Computed values

Mn2 O3 [Pbca]; vdW-DF3-opt2; lattice constant a: 9.325 Å; lattice constant b: 9.384 Å; lattice constant c: 9.439 Å; vs observed: a = 9.405, b = 9.423, c = 9.416 Å (diffraction, on the paper's own axes)
Ag1 Bi1 P2 Se6 [R-3]; LAK; lattice constant a: 6.849 Å; lattice constant c: 41.527 Å; vs observed: a = 6.644, c = 39.636 Å (powder X-ray diffraction)
spinel HgCr2Se4; BEEF-vdW; lattice constant a: 11.000 Å; vs observed: a = 10.753 Å (cubic)
C15 MgCu2; r2SCAN+rVV10; lattice constant a: 6.933 Å; vs observed: a = 7.04 Å (Cu2Mg type (C15))
C40 NbSi2 [P6222]; PBE; lattice constant a: 4.812 Å; lattice constant c: 6.615 Å; vs observed: a = 4.8, c = 6.6 Å (hexagonal)
chalcopyrite CdSnP2; r2SCAN+rVV10; lattice constant a: 5.911 Å; lattice constant c: 11.551 Å; vs observed: a = 5.9, c = 11.52 Å
P1 Re2 [Pnma]; r2SCAN; lattice constant a: 5.524 Å; lattice constant b: 2.945 Å; lattice constant c: 10.052 Å; vs observed: a = 5.54, b = 2.939, c = 10.04 Å (diffraction, on the paper's own axes)
Cs1 Ge1 Se4 Sm1 [P212121]; optB88-vdW; lattice constant a: 6.760 Å; lattice constant b: 7.126 Å; lattice constant c: 18.335 Å; vs observed: a = 6.707, b = 7.067, c = 18.334 Å (298 K, diffraction, on the paper's own axes)
hexagonal InGaO3 [P63/mmc]; r2SCAN+rVV10; lattice constant a: 3.313 Å; lattice constant c: 12.013 Å; vs observed: a = 3.31, c = 12.039 Å (database record of J. Inorg. Nucl. Chem. 30)
L21 Ni2MnIn; MS2; lattice constant a: 5.998 Å; vs observed: a = 6.071 Å (L2_1, X-ray diffraction)
1T-PtS2 [P-3m1]; vdW-DF2; lattice constant a: 3.677 Å; lattice constant c: 5.478 Å; vs observed: a = 3.537 Å (CdI2 type)
K4Ge(P2S6)2 [C2/c]; PBE; lattice constant a: 12.724 Å; lattice constant b: 8.159 Å; lattice constant c: 23.764 Å; cell angle β: 101.35 degrees
β-KBH4; PBEsol; lattice constant a: 4.636 Å; lattice constant c: 6.519 Å; vs observed: a = 4.684, c = 6.571 Å (diffraction)
Re2Al [I4/mmm]; RPBE; lattice constant a: 3.010 Å; lattice constant c: 9.703 Å; vs observed: a = 2.98, c = 9.58 Å (powder)
CdI2-type TiCl2; BEEF-vdW; lattice constant a: 3.632 Å; lattice constant c: 6.219 Å; vs observed: a = 3.561, c = 5.875 Å
Cs1 Dy1 Te3 Zn1 [Cmcm]; MS2; lattice constant a: 4.372 Å; lattice constant b: 17.132 Å; lattice constant c: 11.573 Å; vs observed: a = 4.384, b = 16.709, c = 11.619 Å (153 K, diffraction, on the paper's own axes)
Cs2 Hg3 I8 [Cm]; r2SCAN0; lattice constant a: 7.494 Å; lattice constant b: 22.278 Å; lattice constant c: 7.925 Å; cell angle β: 109.38 degrees
jeppeite (K2Ti6O13); rVV10; lattice constant a: 15.719 Å; lattice constant b: 3.815 Å; lattice constant c: 9.254 Å; cell angle β: 99.77 degrees
NaCl-type CeS; LAK; lattice constant a: 5.899 Å; vs observed: a = 5.78 Å (NaCl type)
hexagonal Pd2Ge [P-62m]; revPBE; lattice constant a: 6.794 Å; lattice constant c: 3.535 Å; vs observed: a = 6.712, c = 3.408 Å (Fe2P type)
Th3P4-type La3Te4; HSE06; lattice constant a: 9.631 Å; vs observed: a = 9.628 Å (diffraction)
KEuPSe4 [P21/m]; r2SCAN+rVV10; lattice constant a: 6.797 Å; lattice constant b: 6.902 Å; lattice constant c: 8.912 Å; cell angle β: 107.77 degrees; vs observed: a = 6.847, b = 6.952, c = 9.044 Å (crystal structure refinement, on the paper's own axes)
Au2 Lu1 [I4/mmm]; vdW-DF3-opt2; lattice constant a: 3.646 Å; lattice constant c: 8.906 Å; vs observed: a = 3.623, c = 8.875 Å (MoSi2 type)
sinoite (Si2ON2); PBE+D3; lattice constant a: 8.909 Å; lattice constant b: 5.494 Å; lattice constant c: 4.861 Å; vs observed: a = 8.843, b = 5.473, c = 4.835 Å (diffraction, on the paper's own axes)